Computed values

| formula | symmetry | system | functional | result | experiment |
|---|---|---|---|---|---|
| BaNiC (barium nickel carbide) | P4_322 | - | r2SCAN | density 4.93 g/cm³; energy above competing phases -8 meV/atom; cohesive energy 4.90 eV/atom; states at Fermi level 0.44 per eV per atom | - |
| CaYMnC2 | Pnma | - | r2SCAN | shear modulus 54 GPa; Young's modulus 135 GPa | - |
| Mn3C | P6322 | double counting: fixed, bands: r2scan, kelvin: 600 | r2SCAN+DMFT at 600 K with a fixed double counting | magnetic ions' share of the states at the poorer edge of the gap by DMFT, taken as 0 if there is no gap or a wide band sets it 0.00 % | - |
| Bi2YSbTe6 | P2_1/m | - | r2SCAN+rVV10 | density 6.68 g/cm³; energy above competing phases 13 meV/atom; cohesive energy 3.30 eV/atom | - |
| Pt8CrO32S7 | P-4 | - | r2SCAN | calculated band gap 0.72 eV | - |
| Sr2SnWO6 | P21 | - | r2SCAN+rVV10 | formation energy -2.65 eV per atom | - |
| CuMnSc2O5 | P-6m2 | - | r2SCAN+U | density 4.45 g/cm³; energy above competing phases 40 meV/atom | - |
| Fe3Pt | Fm-3m | - | r2SCAN | volume 13.0 Å³ per atom | Fe3Pt (Pm-3m): volume 12.97 Å³/atom (diffraction) |
| Ba2NiAs2 (barium nickel arsenide) | C2/c | - | r2SCAN | formation energy -1.00 eV per atom | - |
| intermetallic V5FeNi2 | P-4m2 | - | r2SCAN | shear modulus 103 GPa; Young's modulus 262 GPa | - |
| Cs2GeSi | Ibca | - | r2SCAN | magnetic moment 0.00 μB per atom | - |
| Mn3Co4Ge (manganese cobalt germanide) | P4/mmm | (113) facet | r2SCAN | surface energy 2.24 J/m² | - |